Simulation summary

formula & space group & case & theory & volume [Å³/atom] & experiment \\
\hline
Ge1 V5 & Cmmm & - & PET-MAD-S 1.6 (machine-learned potential) & 13.4 & - \\
C1 P1 Ta4 & C2/m & - & HISS & 15.3 & - \\
Al3 Sc2 Zn1 & R-3m & - & r2SCAN & 17.6 & - \\
Bi1 La1 Na2 S4 & P2/m & - & optB88-vdW & 25.1 & - \\
C1 Se1 & P213 & - & vdW-DF-C09 & 21.2 & - \\
N1 Sc2 & P63mc & +2.4% (11-20) biaxial strain & PET-MAD-S 1.6 (machine-learned potential) & 16.5 & - \\
CdCN2 & R-3m & -0.8% biaxial strain in the (11-20) plane & r2SCAN & 13.2 & unstrained CdCN2 (R-3m): volume 13.10 Å³/atom (diffraction) \\
C1 Ga1 Ta1 Ti1 & P-3m1 & +3% (0001) biaxial strain & optB88-vdW & 14.6 & - \\
Ti3SSe3Te2 & P3m1 & - & BEEF-vdW & 25.1 & - \\
Mg1 S1 Se1 Zn1 & Pmm2 & +2% (001) biaxial strain & CHGNet 0.3.0 (machine-learned potential) & 23.5 & - \\
Ca4Sc6O13 & I-43m & - & r2SCAN & 17.9 & - \\
Cs1 F6 Rb2 Sb1 & R3 & - & PBEsol & 21.8 & - \\